First-principles data

Calculations on an atomically thin sheet of BiSb₃S₆ with PBE+D3(BJ) yield a conduction band minimum below the vacuum level of 5.07 eV.
With HSE, we obtain for Ba₂ZrTiO₆ (barium zirconium titanium oxide) (#38) a calculated smallest direct gap of 4.665 eV.
With MACE-MPA-0 (machine-learned potential), we obtain for PdAg₄Cd₂Zn intermetallic (#166) a C11 of 124.8 GPa, a C12 of 75.67 GPa, a C13 of 50.40 GPa, a C33 of 149.0 GPa and a C44 of 15.27 GPa.
With GGA-PBE, we obtain for MgSc₇ intermetallic (#187) ((0001)-plane biaxial strain: +2.4%, cell clamped out of plane) a DOS near E_F (about ±0.2 eV) of 1.927 states/eV per atom.
With CHGNet 0.3.0 (machine-learned potential), we obtain for tetragonal barium metatitanate a structural energy difference relative to the Amm2 form of 2.52 meV/atom.
Calculations on ZnSnO3 (R-3) (on the lattice of ZnGeO3) with GLLB-SC yield a calculated E_gap of 3.92 eV. Experiment gives unstrained ZnSnO3 (R-3) a band gap of 3.7 eV (powder, optical absorption).
Calculations on CdLiPO₄ (#82) (under biaxial strain of +0.8% in the (110) plane) with GGA-PBE yield a perpendicular strain ε_⊥ along the (110) normal of -0.829 %.
Calculations on Zr₃HfO₈ (zirconium hafnium oxide) (#25) (+1% strain applied along the [001] axis) with GGA-PBEsol yield a strain-induced change in total energy of 0.842 meV/atom and an axial stress under uniaxial loading (tensile positive) of 2.864 GPa.
With GGA-PBEsol, we obtain for BaZn₂Sn₂ intermetallic (#129) (under biaxial strain of -1% in the (001) plane) (remark: doubtful) a DOS near E_F (about ±0.2 eV) of 0.225 states/eV per atom.
With PBE0, we obtain for marcasite ferrous disulfide (+1.6% strain applied along the [001] axis) a calculated E_gap of 2.83 eV.
Calculations on CoLi₆Cl₈ Suzuki phase with LDA yield a net spin moment of 0.20 μB per atom.
Calculations on CrMoN₂ (chromium molybdenum nitride) (#187) (using the TiMoN₂ cell parameters) with rSCAN yield a calculated E_gap of 0.00 eV.